Computed values

PbSn₂S₃ (lead tin sulfide) [P3̄m1], -0.75% uniaxial strain along [1-100] / optPBE-vdW / elastic strain energy 0.302 meV per atom / stress along the uniaxial loading direction (positive for tension) -0.453 GPa
intermetallic W₆CoPtNi₄ [Amm2], -4.5% biaxial strain in the (100) plane / SevenNet-0 (machine-learned potential) / elastic strain energy 70.28 meV per atom / mean in-plane stress σ_∥ (positive = tensile) -18.91 GPa
Ba₂CuO₂F₂ [I4/mmm], at 2 GPa / DFT (r2SCAN) / lattice constant a 3.890 angstrom / unit-cell parameter c 14.47 angstrom / ρ 6.193 g/cm³ / average distance from each atom to its closest neighbor 2.367 angstrom / shortest Cu–X distance (X in the first shell) 1.945 angstrom / distance from copper to the furthest atom in its first coordination sphere 1.945 angstrom
intermetallic Hf₂Zr₂Pt₃Au [Fmm2] / HSE03 / theoretical bandgap 0.00 eV
Y₂MnS₄ (yttrium manganese sulfide) [Fd3̄m], +3% uniaxial strain along [001] / HSEsol / largest atomic spin magnetic moment 4.464 μB
In₂Se (indium(I) selenide) [P6₃/mmc] / hybrid DFT (HSE06) (remark: doubtful: it includes the strain energy of another functional's geometry) / E_form -0.31 eV atom⁻¹
C₁₇H₁₃F₃O₅S [P1̄], at 0.5 GPa / HSE06+D3(BJ) (remark: doubtful: the cell isn't fully relaxed) / average volume per atom 9.9 Å^3/atom; vs experiment: C17H13F3O5S (P-1) at ambient pressure: volume = 10.85 Å³/atom (273 K, diffraction)
C₂Cl₄N₃P [Cmcm], -0.5% biaxial strain in the (001) plane / HSE06+D3 / lattice constant a 7.248 angstrom / b-axis length 12.81 angstrom / unit-cell parameter c 8.779 angstrom / ρ 1.946 g/cm³ / average distance from each atom to its closest neighbor 1.553 angstrom / shortest P–X distance (X in the first shell) 1.608 angstrom
KCO₂H [Cmcm] / optPBE-vdW / m_e* 2.35 m0
Mg₂MoInO₆ (magnesium molybdenum indium oxide) [R3] / DFT (PBEsol) / average volume per atom 11.1 Å^3/atom
Ba₂NdRuO₆ (barium neodymium ruthenium oxide) [Fm3̄m] / DFT (r2SCAN) (remark: doubtful: the cell isn't fully relaxed) / average volume per atom 15.2 Å^3/atom
SrPd₅Ge₂ (strontium palladium germanide) [Immm] / WC (remark: doubtful: it includes the strain energy of another functional's geometry) / E_form -0.62 eV atom⁻¹
U2PN2 [P-3m1] / DFT (LDA) / density of states N(E) averaged over approximately E_F ± 0.2 eV 1.819 states/eV per atom / spin polarization around the Fermi energy 25.99 % / largest atomic spin magnetic moment 0.459 μB; vs experiment: ordered moment = 1.7 μB (for U, 4 K, neutron diffraction)
CaIn₂Sb (calcium indium antimonide) [P4/mmm], on the lattice of CaIn2Bi / DFT (PBEsol) / bulk modulus 35 GPa
Hf₂SiGeO₈ [I4̄m2] / DSH / theoretical bandgap 8.18 eV
CO₂ (carbon dioxide) [Cmce] / DFT (LDA) / Hill shear modulus 6.86 GPa / Young's modulus E in the Hill approximation 17.97 GPa / Poisson's ratio (Hill) 0.310; vs experiment: CO2 (Pa-3): Poisson's ratio = 0.26 (80 K); CO2 (solid, Pa-3): Young's modulus = 13.12 GPa (80 K)
Nb₃Sb₂ (niobium antimonide) [R3̄m], at 2 GPa / r2SCAN+D3(BJ)-ATM / average volume per atom 20.8 Å^3/atom
intermetallic Ni₅AuIn₂ [I4/mmm], on the lattice of CoNi5In2 / DFT (r2SCAN) / elastic tensor component C13 188.9 GPa / elastic tensor component C33 264.6 GPa / elastic tensor component C44 122.1 GPa / largest atomic spin magnetic moment 0.314 μB / Poisson's ratio (Hill) 0.335 / polycrystalline longitudinal elastic wave velocity v_l 5.338 km/s
TiPt₂S₅Se [P3m1], +2% biaxial strain in the (0001) plane / rev-vdW-DF2 / average volume per atom 19.3 Å^3/atom
Sr₂Pd₃ZnGe₄ (strontium palladium zinc germanide) [P4̄m2], -1% uniaxial strain along [001] / DFT (r2SCAN) / lattice constant a 4.395 angstrom / unit-cell parameter c 10.25 angstrom / ρ 7.130 g/cm³ / average distance from each atom to its closest neighbor 2.699 angstrom / shortest Ge–X distance (X in the first shell) 2.521 angstrom / distance from germanium to the furthest atom in its first coordination sphere 2.572 angstrom
intermetallic TiPt₂Al [P4/mmm], -3% biaxial strain in the (001) plane / DFT (PBEsol) (remark: without LO-TO splitting) / highest Γ-point phonon frequency 360 cm^-1
ReSnTeS₂Se [Cm], -1.5% biaxial strain in the (010) plane / DFT (PBEsol) / theoretical bandgap 0.00 eV
Cs2AgBiCl6 [I4/mmm] / DFT (PBEsol) / lattice constant a 7.546 angstrom / unit-cell parameter c 10.66 angstrom / ρ 4.354 g/cm³ / average distance from each atom to its closest neighbor 2.871 angstrom
La₂NiPtO₆ (lanthanum nickel platinum oxide) [C2/m], spins up-up-down / LDA+U / largest atomic spin magnetic moment 1.658 μB / magnetic energy difference E − E(FM start) -5.968 meV per Ni atom